Q: What does revPBE give for dolomite CaMg(CO3)2 [R-3]?
A: The cell volume per atom is 11.4 Å3/atom.
Experimentally, it has a volume of 10.69 Å³/atom (diffraction).

Task: estimate the B3LYP result for cesium bismuth selenide (CsBi3Se5) [Pnma].
Answer: cell volume per atom 35.8 Å3/atom
In experiments on it, the volume is 32.86 Å³/atom (293 K, diffraction).

Task: estimate the PBE+D3 result for Ca2ZnSi2O7 [P-421m].
Answer: lattice parameter a 7.830 Å and c-axis length 5.003 Å
As measured, it has a = 7.823, c = 5.013 Å (hardystonite).

Task: estimate the optB86b-vdW result for Cs3Sb2Br9 [P-3m1].
Answer: ΔE_f -1.24 eV/atom

Task: estimate the BEEF-vdW result for KH3Se2O6 [Pbcn].
Answer: cell volume per atom 15.1 Å3/atom

Q: What does r²SCAN+D3 give for half-Heusler TiNiSn [F-43m]?
A: The lattice parameter a is 5.874 Å.
When TiNiSn (F-43m) is measured, a = 5.93 Å (half-Heusler, powder).

Task: estimate the HSE06 with spin-orbit coupling result for Pd(IO3)2 [Pbca] (on the r2SCAN+rVV10 structure).
Answer: calculated bandgap 2.82 eV

Task: estimate the BEEF-vdW result for mercury telluride (HgTe) [F-43m].
Answer: cell volume per atom 38.3 Å3/atom
Measurements on HgTe (F-43m) find a volume of 34.01 Å³/atom (diffraction).